wurtzite beryllia, biaxially strained by +1.6% in the (10-10) plane
functional: MACE-MPA-0 (machine-learned potential)
energy difference ΔE with respect to the unstrained lattice: 4.481 meV atom⁻¹
average of the two in-plane principal stresses (tension taken as positive): 6.204 GPa

Ti4Nb2C3N3 [Pm], biaxially strained by +0.8% in the (001) plane
functional: DFT (PBE)
electronic DOS in a window of about ±0.4 eV centered on the Fermi energy: 0.338 states/eV per atom

palladium monoselenide (PdSe) [P63/mmc]
functional: DFT (PBE)
volume: 18.7 Å³ per atom
experimental value: PdSe (P42/mbc): volume = 19.50 Å³/atom (153 K, diffraction)

Ta2Ru2CN3 [P3m1]
functional: DFT (PBE)
volume: 11.6 Å³ per atom